Computed values

r2SCAN gives GeSi7 in P-4m2 (+4.5% biaxial strain in the (001) plane) a strain normal to the (001) plane of -3.539 %.
rVV10 predicts that Mg2Al2Te4Se in P-3m1, trigonal (-1% uniaxial deformation along [1-100]) has a calculated band gap of 0.7 eV.
AM05 predicts that TaPt2Ag in I4/mmm, tetragonal has a volume of 16 Å³ per atom.
PET-MAD-S 1.6 (machine-learned potential) predicts that SrPt3Sn2 in P6/mmm has a shear modulus (Hill average) of 50.25 GPa, a Young's modulus (Hill average) of 132.0 GPa, an elastic constant C11 of 161.8 GPa, an elastic constant C12 of 71.37 GPa, an elastic constant C13 of 89.08 GPa and an elastic constant C33 of 284.4 GPa.
r2SCAN predicts that TiSi2C3 in P3m1 (-1% uniaxial strain along [0001]) has a mean transverse strain of 0.174 %.
PET-OMat-S (machine-learned potential) gives ordered SnS0.25Se0.25Te0.5 in R3m, rhombohedral ((11-20) in-plane biaxial strain of +3.6%, no out-of-plane cell relaxation) (remark: doubtful: the cells may differ in a second way, such as a distortion that only some of them made, so their differences needn't come from the stated change) a lowest optical phonon at the zone centre (negative if imaginary) of 26.01 cm⁻¹.
LDA predicts that Ca2SnTe3 in Immm, orthorhombic (+2% uniaxial deformation along [010]) has a volume of 31 Å³ per atom.
TM gives thallium cobalt trichloride in P6_3/mmc, hexagonal ((10-10) in-plane biaxial strain of -2.4%, no out-of-plane cell relaxation) a net moment of 0.5 μB per atom.
PBEsol gives BeZnSi2P4 in I-4 an elastic constant C33 of 156.6 GPa, an elastic constant C44 of 78.06 GPa, a Poisson's ratio (Hill average) of 0.232, a longitudinal speed of sound in a polycrystal of 7.699 km/s, a transverse speed of sound in a polycrystal of 4.546 km/s and an elastic Debye temperature of 576.8 K.
GFN1-xTB (tight binding) gives ordered In0.25Al0.75P0.5As0.5 in R3m, rhombohedral (+2% isotropic strain within the (0001) plane) a volume of 23 Å³ per atom.
PBEsol+SOC predicts that tricobalt nitride in P-6m2, hexagonal has a net moment of 0.9 μB per atom.
HSE06 gives ordered Cd0.2Mg0.2Zn0.6S0.2Te0.8 in Cm, monoclinic a mean distance from Zn to its 4 nearest neighbours of 2.616 Å and a mean distance from Mg to its 4 nearest neighbours of 2.767 Å.
rVV10 predicts that GeClI in Pnma, orthorhombic (with the lattice vectors of SnClI) has a lowest optical phonon at the zone centre (negative if imaginary) of 20.97 cm⁻¹.
PBEsol predicts that HfAuZn in P-6m2, hexagonal has a density of states within about 0.2 eV of the Fermi level of 0.558 states/eV per atom, a mean Fermi velocity of 5.631 10⁵ m/s, a shear modulus (Hill average) of 58.41 GPa, a Young's modulus (Hill average) of 154.3 GPa, an elastic constant C11 of 271.3 GPa and an elastic constant C12 of 109.2 GPa.
LDA gives ordered CsNa1.5Li0.5As0.5P0.5 in Pm, monoclinic a volume of 29 Å³ per atom.
r2SCAN predicts that BeZn2STe2 in P6_3mc, hexagonal (+1.5% isotropic strain within the (11-20) plane) has a volume of 24 Å³ per atom.
r2SCAN gives Ta2FeMo2Ni in C2/m, monoclinic a mean distance to the nearest neighbour of 2.614 Å, a lattice constant a of 8.513 Å, a lattice constant b of 4.954 Å, a lattice constant c of 5.025 Å, a β of the conventional cell of 123.6 ° and a mean distance from Fe to its 6 nearest neighbours of 2.479 Å.
HSE06 gives YAuSe2 in R-3m, rhombohedral a calculated band gap of 2.4 eV.
r2SCAN predicts that Cs2K2ZnP2 in R-3m has a calculated band gap of 1.3 eV.
When unstrained SrBi2O6 (P-31m) is measured, the volume is 15.77 Å³/atom (diffraction). SCAN+rVV10 gives SrBi2O6 in P-31m, trigonal (+4.5% isotropic strain within the (10-10) plane) a volume of 17 Å³ per atom.
PBEsol gives CuAlGe in F-43m an elastic constant C44 of 16.85 GPa, a Poisson's ratio (Hill average) of 0.441, a longitudinal speed of sound in a polycrystal of 4.429 km/s, a transverse speed of sound in a polycrystal of 1.444 km/s and an elastic Debye temperature of 192.1 K.
r2SCAN predicts that ordered TaGe0.25Si1.75 in Pmm2, orthorhombic has an electron-phonon coupling constant λ of 0.300 and an electrons' mean free path at 300 K of 13.26 nm.
r2SCAN predicts that ordered ZrS0.5Se1.25Te0.25 in P3m1, trigonal has a calculated band gap of 0.0 eV.
MACE-MPA-0 (machine-learned potential) gives ZnSnPAs in R3m, rhombohedral a volume of 25 Å³ per atom.